cubic AuMg2Rh (Fm-3m) was studied in r²SCAN, where its computed E_gap equals 0.00 eV.
The (111) facet of cubic InTi3 (Pm-3m) (11.9 Å film) was studied in PBEsol+SOC, where its computed E_gap equals 0.00 eV.
Within HISS, the (11-20) facet of hexagonal CaY3 (P-6m2) (7.2 Å film) is found to have a computed E_gap of 0.00 eV.
The (001) facet of cubic CrF6La (Fm-3m) (8.4 Å film) was studied in HSE, where its computed E_gap equals 5.16 eV.
monoclinic ordered Au2Zn0.5Hg0.5GeS4 (Pm) was studied in r²SCAN, where its computed E_gap equals 1.04 eV.
rock-salt HfC (Fm-3m) was studied in HSE, where its computed E_gap equals 0.00 eV.
La5AsP3Sb (Cm) was studied in TASK (remark: doubtful: so small a gap may close between the k-points), where its computed E_gap equals 0.06 eV.
Within GGA-PBEsol, Ta3Nb4Mo (Im-3m) is found to have a computed E_gap of 0.00 eV.
rhombohedral Na2O4W (R-3) was studied in HSE, where its computed E_gap equals 6.23 eV.
Within r2SCAN+D3(BJ), monoclinic PtS6Sn2 (C2/m) is found to have a computed E_gap of 1.56 eV.
Within GGA-PBEsol, the (110) facet of tetragonal CeSi2 (I41/amd) (5.7 Å film) is found to have a computed E_gap of 0.00 eV. Measurements on bulk CeSi2 (I41/amd) find a band gap of 0 eV (a metal, no gap).
Within DFT-LDA, the (010) facet of monoclinic S3Zr2 (C2/m) (16.1 Å film) is found to have a computed E_gap of 0.00 eV.
Within HSE, BaAuIn3 (Fmm2) is found to have a computed E_gap of 0.00 eV.
Within evGW0@r2SCAN, NaB6C (Amm2) is found to have a computed E_gap of 2.86 eV.
Within GGA-PBEsol, the (11-20) facet of rhombohedral AuInSn2 (R3m) (4.3 Å film) is found to have a computed E_gap of 0.00 eV.
Within HISS, the (001) facet of orthorhombic EuIrSn2 (Cmcm) (3.7 Å film) is found to have a computed E_gap of 0.00 eV.
Within TASK, tetragonal FrK2NbO4 (I-42m) is found to have a computed E_gap of 6.56 eV.
C (P6/mmm) was studied in HSE, where its computed E_gap equals 0.00 eV. Measurements on C (diamond, Fd-3m) find a band gap of 5.48 eV (0 K).
A sheet of epsilon-InSe (P-6m2) (3 layers) was studied in r2SCAN+D3(BJ), where its computed E_gap equals 1.27 eV. Experimentally, InSe (P-6m2) has an optical gap of 1.9 eV (film, 2 layers, 300 K, photoluminescence).
Within HSE, the (110) facet of orthorhombic N2TaW (Cmc21) (12.2 Å film) is found to have a computed E_gap of 0.00 eV.
Within HSE06+D3(BJ), a two-dimensional structure of monoclinic Bi2Sb4SeTe8 (C2/m) (1 layer) is found to have a computed E_gap of 1.05 eV.
Within HSE, the (001) facet of monoclinic AlN7Sc6 (C2/m) (13.8 Å film) is found to have a computed E_gap of 1.47 eV.
Within PBEsol+DMFT, orthorhombic CuO2Sr (Cmmm) is found to have a computed E_gap of 0.00 eV. In the lab, CuO2Sr (phase not stated) shows an optical gap of 1.8 eV.
The (100) facet of tetragonal Pt2SnY2 (P4/mbm) (11.4 Å film) was studied in HISS+SOC, where its computed E_gap equals 0.00 eV.
The (001) surface of YNi2Zn4 (P42/mnm) (8.0 Å film) was studied in DFT-LDA, where its computed E_gap equals 0.00 eV.
The (100) facet of monoclinic GeK2MgS4 (C2) (10.6 Å film) was studied in r²SCAN, where its computed E_gap equals 2.84 eV.
The (100) surface of RbNaSe (P4/nmm) (12.0 Å film) was studied in DFT-LDA, where its computed E_gap equals 1.32 eV.
Within DFT-LDA, cubic AlPtRuZn (F-43m) is found to have a computed E_gap of 0.00 eV.
Within HSE, the (010) facet of monoclinic ordered Ge0.75Si0.25 (P21/m) (11.8 Å film, hydrogen-capped) is found to have a computed E_gap of 1.53 eV.
orthorhombic GeTi (Cmcm) was studied in HSE, where its computed E_gap equals 0.00 eV.
Within r²SCAN, tetragonal IrNi3Rh3W (P-4m2) is found to have a computed E_gap of 0.00 eV.
triclinic AlGa4NP4 (P1) was studied in GGA-PBEsol, where its computed E_gap equals 1.52 eV.